Compound	Symmetry	System	Functional	Remark	Computed bandgap [eV]	measured
NaLi₂H₃	P-3m1	-	HSE06	-	4.88	-
BiSeCl	Pnma	-	PBE+D3(BJ)	-	1.60	-
Al2PSb	R3m	+1% biaxial strain in the (0001) plane, other dimensions held	HSE06	-	1.01	-
Ga₅AlP₆	C222	+2.4% biaxial strain in the (001) plane, other dimensions held	HSE06@PBE	-	2.13	-
BiSbSe₃	R3m	-	MS2	doubtful: so small a gap may close between the k-points	0.03	-
CdSn₅O₆	-	two-dimensional crystal, on the lattice of MgSn5O6	PBE+D3(BJ)+U	-	1.50	-
PbZnI₄	P3m1	-1.2% biaxial strain in the (0001) plane	HSE06@PBE	-	1.94	-
HfPtS4	P3m1	on the lattice of HfSnS4	HSE06	-	1.77	-
MoSeTe	P-6m2	-4.5% biaxial strain in the (0001) plane	rVV10	-	0.16	-
Ag₃CuS₂	Ibam	-	HSE06	-	1.66	Ag3CuS2 (I41/amd): optical gap 1.05 eV (at room temperature, by diffuse reflectance, on a powder)
Ruddlesden-Popper Sr₂HfO₄	I4/mmm	-	HSE06@PBE	-	5.50	-
HfTiV₂O₈	P2	+0.8% biaxial strain in the (001) plane	PBE	-	0.00	-